Pt12LaB6 [R-3m] by r²SCAN => lowest zone-center optical phonon frequency (negative if imaginary) -49.11 cm-1
beta-TaNO [P21/c], at 20 GPa by r2SCAN+SOC => volume per atom 10 A^3/atom; vs measured: TaNO (P21/c) at ambient pressure: volume 10.76 Å³/atom (diffraction)
NbAl3O7 [Pnma] by r²SCAN (remark: doubtful) => hole eff. mass (directional harmonic avg.) 4.009 m0
SnNd2LaO [P4/mmm], (001)-plane biaxial strain: +2%, cell clamped out of plane by GGA-PBEsol => mean biaxial stress (tension positive) 3.160 GPa
Mo3W2Ta3 [Imm2], (010) in-plane biaxial strain of +0.5% by EAM (force field) => elastic strain energy 1.030 meV per atom, mean biaxial stress (tension positive) 1.973 GPa
AuCr2Se4 [Fd-3m], uudd state by LDA => magnetic moment 0.0 μB/atom
Al6ScCa [P4/mmm], (001) in-plane biaxial strain of -3% by r²SCAN => density of states N(E) averaged over approximately EF ± 0.2 eV 0.320 states/eV per atom, elastic strain energy 20.83 meV per atom, mean biaxial stress (tension positive) -6.333 GPa
As5P3 [P1], P1 ordered phase, 42% dissimilar pairs by SOGGA (remark: doubtful: it includes the strain energy of another functional's geometry) => formation enthalpy 0.1 eV/atom
Ga2CuPS2 [I-4m2], +1.5% [001] uniaxial strain by r²SCAN => volume per atom 19 A^3/atom
Au4V [C2/m] by PBEsol+DMFT => maximum long-time d-shell magnetic moment in the paramagnetic phase 2.778 μB, maximum instantaneous local moment of a d shell 3.097 μB
Al3Ni2 [I4/mmm], +2.4% [100] uniaxial strain by LDA => density of states N(E) averaged over approximately EF ± 0.2 eV 0.266 states/eV per atom
V3CaO8 [P21/m] by r²SCAN => calculated electronic band gap 0.9 eV